Formula	Symmetry	Case	Method	Remark	Result	measured
Co3Zn	No. 123	-	SCAN	-	magnetic moment 1.28 μ_B/atom	-
PbSnSSe	R3m	at 4.5 GPa	PBEsol	-	V/N 24.3 Å³/atom	-
zinc-blende CdS	-	+0.8% uniaxial strain along [111]	r²SCAN	-	static dielectric constant ε0 9.1	unstrained CdS (P63mc): static permittivity 8.9 (300 K)
Mo2C	No. 164	on the lattice of Ta2C	r²SCAN	-	basal-plane ρλ 9.398 10⁻¹⁶ Ω m²; ρλ product along [001] 6.400 10⁻¹⁶ Ω m²	-
ordered TaGe0.5Si1.5	No. 8	on the lattice of W2GeSi3	PBEsol	-	density of states within about 0.2 eV of the Fermi energy 0.265 states/eV per atom; direction-averaged ωp 5.738 eV; ρ × λ (directional average) 12.64 10⁻¹⁶ Ω m²	-
MgGa2Se2Te2	No. 5	-	PBEsol	-	V/N 28.2 Å³/atom	-
ordered AlP0.25As0.5Sb0.25	No. 160	+1% uniaxial strain along [0001]	LDA	-	computed Eg^dir 0.753 eV	-
LiCaP	No. 129	-	PBEsol	-	enthalpy of formation -1.04 eV/atom	-
Ir2In3	No. 164	-	PET-OMat-S (machine-learned potential)	-	incompressibility 122 GPa	-
Ti2N	P-3m1	-	r²SCAN	-	lowest q = 0 optical phonon frequency ν_opt (minus sign if imaginary) 197.6 cm⁻¹	-
LaZrPt2Ge2	No. 164	-	SevenNet-l3i5 (machine-learned potential)	-	incompressibility 115 GPa	-
Sr2CaPbS4	No. 10	-	mBEEF	-	computed electronic band gap 3.04 eV	-
LiNbO3-type MgTiO3	No. 161	+1% biaxial strain in the (10-10) plane	HSE06	-	computed electronic band gap 5.12 eV	unstrained MgTiO3 (R-3): band gap 3.7 eV (298 K)
ordered MgSe0.2Te0.8	No. 119	-1% biaxial strain in the (001) plane	PBEsol	-	lowest q = 0 optical phonon frequency ν_opt (minus sign if imaginary) 36.13 cm⁻¹; average high-frequency dielectric constant 5.492; static refractive index n(0) averaged over directions 2.344; linear birefringence (e-ray index minus o-ray index) 0.006	-
BaSr2MgSi2O8	No. 164	-	PBEsol	without LO-TO splitting	maximum zone-center phonon frequency (no LO-TO splitting) 992 cm⁻¹	-
SrAgPt2Sn	No. 119	-	GAM	-	V/N 23.8 Å³/atom	-
ordered In0.25Ga0.25Al0.5Sb	No. 8	-	r²SCAN	-	V/N 30.7 Å³/atom	-
MgP4O8	P-1	-	PBEsol+D3(BJ)	doubtful	hole eff. mass (directional harmonic avg.) 1.868 m_0	-
9R Cu	-	-	AM05	-	V/N 11.2 Å³/atom	Cu (Fm-3m): volume 11.81 Å³/atom (diffraction)
ordered Cd0.75Hg0.25Se	No. 160	on the lattice of Cd3HgS4	DD-r2SCANH	-	computed Eg^dir 1.340 eV	-
ordered Cd0.5Zn0.5Se0.25S0.75	No. 5	-	PBEsol	-	enthalpy of formation -0.70 eV/atom	-
ordered Ta0.25Nb0.75Mo	No. 47	+1.6% uniaxial strain along [010], other dimensions held	r²SCAN	-	density of states within about 0.2 eV of the Fermi energy 0.614 states/eV per atom; E_strained − E_unstrained 4.335 meV/atom; axial stress under uniaxial loading (tensile positive) 4.909 GPa	-
ordered Mg0.5Cd0.5Se0.5S0.5	No. 1	-	DD-r2SCANH	-	computed electronic band gap 3.09 eV	-
SrH4O2Cl2	C2/m	-	vdW-DF-C09	-	V/N 15.7 Å³/atom	SrH4O2Cl2 (C2/c): volume 13.43 Å³/atom (300 K, diffraction)
Na2YBiSe4	No. 10	on the lattice of Na2AcBiSe4	SOGGA11	without LO-TO splitting	maximum zone-center phonon frequency (no LO-TO splitting) 194 cm⁻¹	-
Li2MgBr4	Cmmm	+2.25% shear strain between [100] and [001]	PBEsol	-	computed Eg^dir 4.515 eV	-
HgGaSTe	No. 164	-	HISS+SOC	-	computed electronic band gap 0.00 eV	-
HfV2SiC4	P3m1	-	HSE06	-	c33 314.7 GPa; c44 8.07 GPa; isotropic Poisson ratio (VRH) 0.416	-
RbZnInBr6	P312	-	HSE06	-	electron band mass 0.52 m_0	-
TiCuGe	P-62m	-	PBEsol	without LO-TO splitting	maximum zone-center phonon frequency (no LO-TO splitting) 302 cm⁻¹	-
Ti3NbC2	No. 166	-	PBEsol	-	lowest q = 0 optical phonon frequency ν_opt (minus sign if imaginary) 179.0 cm⁻¹; phonon-limited in-plane resistivity ρab at 300 K 30.40 μΩ-cm; phonon-limited resistivity along the c axis at 300 K 38.79 μΩ-cm; electron-phonon coupling constant λ 0.489; conduction-electron mean free path at 300 K 3.860 nm	-
InBiO2	No. 166	-	PBEsol	-	computed electronic band gap 0.00 eV	-